{"formula": "ordered HfS1.5Se0.5", "sg": "#8", "xc": "HLE17", "hole mass (harmonic mean over directions) [m_e]": 0.906}
{"formula": "In2GaAl5N8", "sg": "Cm", "xc": "r²SCAN", "lowest optical phonon at the zone centre (negative if imaginary) [cm⁻¹]": 93.35, "mean electronic relative permittivity": 4.984, "long-wavelength refractive index (mean over directions)": 2.232}
{"formula": "GaVSe4", "sg": "#30", "xc": "PET-OMat-S (machine-learned potential)", "volume [Å³/atom]": 21.4}
{"formula": "WMo3S2Te6", "sg": "#44", "case": "(010) in-plane biaxial strain of +1.5%, no out-of-plane cell relaxation", "xc": "MS2", "calculated smallest direct gap [eV]": 0.436}
{"formula": "NaZnI3", "sg": "#12", "xc": "r2SCAN+rVV10", "onset of strong absorption (10 per μm) [eV]": 3.561, "reflectance at 589 nm [%]": 13.77, "refractive index at 589 nm": 2.180, "extinction coefficient at 589 nm": 0.000, "refractive index at 193 nm": 2.450, "extinction coefficient at 193 nm": 1.510}
{"formula": "La8Pd2Se2S3O", "sg": "#12", "case": "under 4.5 GPa pressure", "xc": "MS-PBEl", "density of states within about 0.4 eV of the Fermi level [states/eV per atom]": 0.567}
{"formula": "FeCu3Ni3", "sg": "#107", "xc": "DFT-LDA", "formation energy [eV/atom]": 0.04}
{"formula": "Si2Te3", "sg": "#162", "case": "applied [1-100]–[11-20] shear of +1.5%", "xc": "r2SCAN+rVV10", "density of states within about 0.2 eV of the Fermi level [states/eV per atom]": 0.351, "energy relative to the unstrained cell [meV/atom]": 0.553, "shear stress [GPa]": 0.408}
{"formula": "NiRh2Ge3", "sg": "#164", "xc": "GGA-PBEsol", "density of states within about 0.2 eV of the Fermi level [states/eV per atom]": 0.528}
{"formula": "RbLiPbF6", "sg": "#149", "xc": "GGA-PBEsol", "volume [Å³/atom]": 17.7}
{"formula": "In5C3As", "sg": "#186", "xc": "SevenNet-0 (machine-learned potential)", "volume [Å³/atom]": 19.1}
{"formula": "Na2LaRuO6", "sg": "#225", "xc": "BEEF-vdW", "volume [Å³/atom]": 15.4}
{"formula": "TaVSi3C5", "sg": "#156", "xc": "GGA-PBEsol", "density of states within about 0.2 eV of the Fermi level [states/eV per atom]": 0.339}
{"formula": "BaMg2Au2", "sg": "#139", "case": "+0.75% strain applied along the [001] axis", "xc": "GGA-PBEsol", "density of states within about 0.2 eV of the Fermi level [states/eV per atom]": 0.481, "energy relative to the unstrained cell [meV/atom]": 0.146, "uniaxial stress, positive in tension [GPa]": 0.337}
{"formula": "cubic GeS", "sg": "#225", "expt.": "GeS (Pnma): volume 20.48 Å³/atom (diffraction)", "xc": "DFT-LDA", "volume [Å³/atom]": 18.5}
{"formula": "V2RhNi", "sg": "P4/mmm", "xc": "GGA-PBEsol", "density of states within about 0.2 eV of the Fermi level [states/eV per atom]": 1.141, "mean Fermi velocity [10⁵ m/s]": 3.249, "shear modulus (Hill average) [GPa]": 86.65, "Young's modulus (Hill average) [GPa]": 231.8, "elastic constant C11 [GPa]": 407.3, "elastic constant C12 [GPa]": 104.6}